DFT results

Within Stillinger-Weber (force field), HgSe2Te2Zn3 (space group P3m1, #156) (ε = +3% along [11-20], all other strain components zero) is found to have a minimum optical phonon frequency ω_min at the Γ point (imaginary modes negative) of 35.74 cm-1. Within r²SCAN, AlGa2SbTe3 (space group Cm, #8) (remark: without LO-TO splitting) is found to have an ω_max(Γ) of 360 cm-1. N2Sc2Zr (space group R-3m, #166) was studied in DFT-LDA, where its density of states N(E) averaged over approximately EF ± 0.2 eV equals 0.433 states/eV per atom. Within GGA-PBEsol, Al2O9Sr3Ti (space group P-3m1, #164) ((0001) plane strained biaxially by -1%) is found to have a V/N of 11.0 Å³ per atom. Within WC, La2SbTe (space group P4/mmm, #123) is found to have a V/N of 33.1 Å³ per atom. Within HSE12, Sn3PtS6Se2 (space group P3m1) (+1.2% uniaxial strain along [11-20]) is found to have a calculated smallest valence-to-conduction band gap at the same k-point of 2.400 eV. Within r²SCAN, Al2Se5 (space group I4/m, #87) (-2% [100] uniaxial strain) is found to have a V/N of 24.7 Å³ per atom. GaAlBP3 (space group P3m1) was studied in B1WC, where its calculated smallest valence-to-conduction band gap at the same k-point equals 2.087 eV. Within r²SCAN, magnesium metagermanate ilmenite ((10-10) plane strained biaxially by +3%) is found to have a V/N of 10.1 Å³ per atom. Experiment gives unstrained MgGeO3 (R-3) a volume of 9.67 Å³/atom (diffraction). Within GGA-PBEsol, BaO8Pd4 (space group R-3m, #166) is found to have a minimum optical phonon frequency ω_min at the Γ point (imaginary modes negative) of -143.8 cm-1. Se4Sn3Te2 (space group P-3m1, #164) (-1.6% [11-20] uniaxial strain) was studied in r²SCAN+D3(BJ), where its V/N equals 28.1 Å³ per atom. Within rev-vdW-DF2, Li2Ca2Br3Cl3 (space group P1) is found to have a V/N of 25.7 Å³ per atom. wolframite-type GaTaO4 (space group P2/c) (+1% uniaxial strain along [100]) was studied in r²SCAN (remark: without LO-TO splitting), where its ω_max(Γ) equals 836 cm-1. Within r²SCAN, Al2AsGa2P3 (space group P3m1, #156) is found to have a V/N of 21.0 Å³ per atom. Ca3Mg3N4 (space group C2, #5) was studied in B1WC, where its calculated band gap Eg equals 1.73 eV. Cd2SSeTe2Zn2 (space group Fmm2, #42) was studied in MACE-MPA-0 (machine-learned potential), where its V/N equals 28.8 Å³ per atom. Within GGA-PBEsol, AlCTiY2 (space group P4/mmm, #123) is found to have a calculated band gap Eg of 0.00 eV. Be2S4Se3Zn5 (space group R3m, #160) was studied in r²SCAN, where its V/N equals 19.4 Å³ per atom. Within r²SCAN, BeHg4Se2Te3 (space group Imm2, #44) is found to have a V/N of 30.2 Å³ per atom. AlPtZn2 (space group P4/mmm, #123) was studied in r²SCAN, where its density of states N(E) averaged over approximately EF ± 0.4 eV equals 0.242 states/eV per atom. Within SevenNet-l3i5 (machine-learned potential), BaLaNi2Sb2 (space group P-3m1, #164) is found to have a ΔEf of -0.78 eV per atom. Within HSE, La2LiO6Ru (space group C2/m, #12) (remark: not the ground state) is found to have a magnetic moment per atom of 0.30 μ_B/atom. Within MN15-L, Cs3SO4Cl (space group P-43m) is found to have an average electron effective mass of 0.56 m0. Within HSE06+D3, B2C8HgN8 (space group P-3m1, #164) ((0001) plane strained biaxially by -1.5%) is found to have a calculated band gap Eg of 6.39 eV. Within PET-OMAD-S (machine-learned potential), GaB2NSb2 (space group P3m1) is found to have a modulus of rigidity (Hill average) of 61.19 GPa, a modulus of elasticity (Hill average) of 152.7 GPa, a c11 of 195.6 GPa, a c12 of 59.73 GPa, a c13 of 41.49 GPa and a c33 of 232.8 GPa. BrNaO6Ra2 (space group Fm-3m, #225) ((001) plane strained biaxially by -0.5%) was studied in TASK, where its calculated band gap Eg equals 2.29 eV. Within TASK, C2FNO (space group P-1) (remark: doubtful) is found to have an average electron effective mass of 6.37 m0. Within EAM (force field), Co9Ta2Ti (space group P-3m1, #164) is found to have a V/N of 12.5 Å³ per atom. Within r²SCAN, CGaTa2 MAX phase (space group P6_3/mmc, #194) ((0001) plane strained biaxially by +1.2%) is found to have a lattice constant a of 3.144 angstrom, a lattice parameter c of 13.39 angstrom, a crystallographic density Dx of 12.86 g/cm^3, a mean nearest-neighbor separation of 2.338 angstrom, a minimum first-shell coordination distance d_min of Ta of 2.184 angstrom and a distance from Ta to its farthest first-shell neighbor of 2.184 angstrom. Measurements on unstrained CGaTa2 (MAX phase, P63/mmc) find a = 3.1, c = 13.57 Å. Measurements on unstrained CGaTa2 (P63/mmc) find a density of 13.05 g/cm³ (theoretical density from lattice parameters). Zr2CuAs4 (space group P-4m2) (-0.75% biaxial strain in the (001) plane) was studied in r²SCAN (remark: without LO-TO splitting), where its ω_max(Γ) equals 230 cm-1. NaPSr (space group P4/nmm, #129) was studied in r²SCAN, where its harmonic average of the effective mass of holes over crystal directions equals 0.337 m0. CMo2N2Ti (space group Cm, #8) was studied in r²SCAN, where its V/N equals 10.0 Å³ per atom.